Computed values

| formula | symmetry | case | theory | remark | result | observed |
|---|---|---|---|---|---|---|
| hafnium cobalt germanide (HfCo6Ge6) | #191 | - | r2SCAN | - | enthalpy of formation -0.17 eV atom⁻¹ | - |
| Cu2ZnGeS3Te | #1 | at 2 GPa | HSE06 | - | calculated minimum direct energy gap 1.091 eV | - |
| 1T-NbSe2 | P-3m1 | - | GFN1-xTB (tight binding) | - | mean atomic volume 17.3 Å^3/atom | NbSe2 (P-6m2): volume 21.56 Å³/atom (diffraction) |
| C7H3IN4 | #4 | - | rVV10 | without LO-TO splitting | highest phonon wavenumber at q = 0 (without LO–TO splitting) 3139 cm^-1 | - |
| SnSi5C6 | #146 | under uniaxial strain of -3% in the [0001] direction, other dimensions fixed | LDA | - | electron band mass 0.33 mₑ | - |
| Sr2HfIrO6 | C2/m | - | r2SCAN | - | B0 184 GPa | - |
| BaMnOsO6 | P312 | -4.5% biaxial strain in the (0001) plane, other dimensions held | PBEsol+U | - | largest atomic spin magnetic moment 2.919 μ_B | - |
| Si2N2O | Cmc21 | +1.2% shear strain between [100] and [010] | TASK | - | electron band mass 0.47 mₑ | - |
| strontium nickel ruthenium germanide (SrNiRuGe2) | #119 | under biaxial strain of +0.8% in the (100) plane | PBEsol | - | mean atomic volume 18.2 Å^3/atom | - |
| Y3CoZn2 intermetallic | #123 | - | PBEsol+SOC | doubtful: the average over energy may be far from the value at the Fermi level itself, and can even change the other way | density of states within about 0.2 eV of the Fermi energy 0.780 states/eV per atom | - |
| hexagonal InN | - | - | GFN1-xTB (tight binding) | - | mean atomic volume 17.4 Å^3/atom | volume 15.39 Å³/atom (diffraction) |
| As2Se3 | #12 | +1% strain applied along the [010] axis | rev-vdW-DF2 | - | calculated energy gap 0.47 eV | unstrained As2Se3 (amorphous): optical gap 1.8 eV (approximate) |